DFT results

According to r2SCAN meta-GGA, MoBiN3 (Cmcm) (-3% biaxial strain in the (001) plane) (remark: without LO-TO splitting) has a highest zone-center phonon of 895 cm-1.
At the rev-vdW-DF2 level, Te2Se (R3m) (-1.2% biaxial strain in the (0001) plane) (remark: without LO-TO splitting) shows a highest zone-center phonon of 199 cm-1.
According to rVV10, HOF (P212121) (remark: without LO-TO splitting) has a highest zone-center phonon of 3238 cm-1.
According to PET-MAD-S 1.6 (machine-learned potential), Sr2BN2H (R-3m) (remark: without LO-TO splitting) has a highest zone-center phonon of 1721 cm-1.
According to MACE-MPA-0 (machine-learned potential), ZnPdPtSc (I-4m2) (remark: without LO-TO splitting) has a highest zone-center phonon of 227 cm-1.
At the DFT (PBEsol) level, In2NP (P3m1) (-1.5% biaxial strain in the (0001) plane) (remark: without LO-TO splitting) shows a highest zone-center phonon of 528 cm-1.
At the MACE-MPA-0 (machine-learned potential) level, SnInAu6 (P-6m2) (remark: without LO-TO splitting) shows a highest zone-center phonon of 132 cm-1.
At the HSE06 hybrid DFT level, InPt5 (P-62m) (remark: without LO-TO splitting) shows a highest zone-center phonon of 174 cm-1.
According to r2SCAN meta-GGA, ZnCdTl2F6 (P4/mmm) (at 8 GPa) (remark: without LO-TO splitting) has a highest zone-center phonon of 593 cm-1.
According to DFT (PBEsol), ScTaO4 (scandium tantalate) (C2/c) (-3.6% biaxial strain in the (001) plane, other dimensions held) (remark: without LO-TO splitting) has a highest zone-center phonon of 856 cm-1.
According to DFT (PBEsol), Au2BaSi2 (I4/mmm) (remark: without LO-TO splitting) has a highest zone-center phonon of 313 cm-1.
According to rVV10, GaAlMg3Se6 (R3m) (remark: without LO-TO splitting) has a highest zone-center phonon of 344 cm-1.
At the r2SCAN meta-GGA level, zircon-type lutetium orthovanadate (I4_1/amd) (remark: without LO-TO splitting) shows a highest zone-center phonon of 922 cm-1. Experiment gives it a highest zone-centre phonon of 899 cm⁻¹ (Raman).
At the DFT (PBEsol) level, HfCuYS4 (Imma) (remark: without LO-TO splitting) shows a highest zone-center phonon of 362 cm-1.
According to BLYP, BNbO4 (F-43m) (remark: without LO-TO splitting) has a highest zone-center phonon of 1080 cm-1.
At the HISS level, LiRu2Si (Fm-3m) (on the lattice of LiCo2Si) (remark: without LO-TO splitting) shows a highest zone-center phonon of 671 cm-1.
According to DFT (PBEsol), CaHfF6 (Fm-3m) (remark: without LO-TO splitting) has a highest zone-center phonon of 633 cm-1.
According to BLYP+D3(BJ), Cd3BeS4 (P-43m) (+1% biaxial strain in the (001) plane) (remark: without LO-TO splitting) has a highest zone-center phonon of 478 cm-1.
According to DFT (PBEsol), LaScCu2O2Te2 (P4mm) (remark: without LO-TO splitting) has a highest zone-center phonon of 448 cm-1.
At the HSE06 hybrid DFT level, AlGaSc3N5 (I4mm) (on the lattice of Sc3InAlN5) (remark: without LO-TO splitting) shows a highest zone-center phonon of 754 cm-1.
According to DFT-LDA, Ga2Se2Te (R-3m) (-0.5% biaxial strain in the (0001) plane) (remark: without LO-TO splitting) has a highest zone-center phonon of 234 cm-1.
At the r2SCAN meta-GGA level, InTi2C MAX phase (-2.25% uniaxial strain along [0001]) (remark: without LO-TO splitting) shows a highest zone-center phonon of 633 cm-1.
According to DFT (PBEsol), BeCN2 (I-4m2) (-2% uniaxial strain along [001]) (remark: without LO-TO splitting) has a highest zone-center phonon of 2175 cm-1.
According to SevenNet-l3i5 (machine-learned potential), C15 Cr2Zr (remark: without LO-TO splitting) has a highest zone-center phonon of 316 cm-1.